compound  symmetry  expt.  theory  E_f [eV/atom]
ScZrZn2  Fm-3m  -  PBE  -0.31
Li5Fe3O8  P2/m  -  r²SCAN  -1.88
molybdenum iron boride MoFe2B4  Immm  -  PBE  -0.41
magnesium manganese arsenide MgMnAs  P-62m  -  r²SCAN  -0.44
LiSc2Ag  Fm-3m  -  PBE  -0.09
AuO3P  Ima2  -  HSE06  -1.49
LiNbO3-type magnesium titanate  R3c  MgTiO3 (R-3): formation enthalpy = -1570 kJ/mol (298 K, Kubaschewski's thermochemical tables)  r²SCANh  -3.25
Ag3BrTe  R3  -  r²SCAN+rVV10  -0.20
strontium dysprosium gallium oxide Sr18Dy7Ga5O36  P-3  -  HSE06  -2.86
ordered Ba0.5Sr0.5Be2P2  Cmmm  -  r²SCAN  -0.84
thallium nickel palladium chloride Tl2NiPdCl6  Fm-3m  -  r²SCAN+rVV10  -1.03
Mn3CrO6  Ia-3  -  r²SCAN+U  -2.13